Computed values

KAg2TaS4 (space group I-42m) by PBE => theoretical Eg^dir 1.262 eV
2H delafossite CuInO2, ε_biax = +1.2% in the (0001) plane by HSE06 => theoretical Eg^dir 2.374 eV
Ca3SiO (space group Imma) by HSE06 => theoretical Eg^dir 0.584 eV; vs observed: band gap 0.87 eV (powder, diffuse reflectance)
CuBiSeCl2 (space group Cmcm), +2.4% biaxial strain in the (001) plane by HSEsol => theoretical Eg^dir 1.633 eV; vs observed: unstrained CuBiSeCl2 (Pnma): band gap 1.33 eV (powder, 300 K, diffuse reflectance)
Sr3Te2O9 (space group R-3c) by r²SCAN => theoretical Eg^dir 3.040 eV
Sr2GaNbO6 (space group P4/mmm), strained +2.4% in shear between [100] and [001] by HSE06@PBE => theoretical Eg^dir 3.441 eV; vs observed: unstrained Sr2GaNbO6 (I4/m): band gap 3.8 eV (powder, diffuse reflectance)
HfSnO4 (space group Cmmm), at 8 gigapascals by HSE06@PBE => theoretical Eg^dir 4.487 eV
2H-WSe2 (space group P63/mmc), +3% biaxial strain in the (0001) plane, other dimensions held by LDA => theoretical Eg^dir 1.225 eV; vs observed: unstrained WSe2 (P63/mmc): smallest direct gap 1.69 eV (0 K, reflectance of the A exciton)
A-type Y2O3 by GW (G0W0 from PBE) => theoretical Eg^dir 6.079 eV; vs observed: Y2O3 (cubic, Ia-3): band gap 5.6 eV
PbZnSe2 (space group P3m1) by HSE06@PBE => theoretical Eg^dir 1.413 eV
InGa4YN6 (space group Cm) by PBEsol => theoretical Eg^dir 1.249 eV
beta-quartz GeO2, at 8 gigapascals by r²SCAN+D3(BJ) => theoretical Eg^dir 4.219 eV; vs observed: GeO2 (rutile, P42/mnm) at ambient pressure: band gap 4.68 eV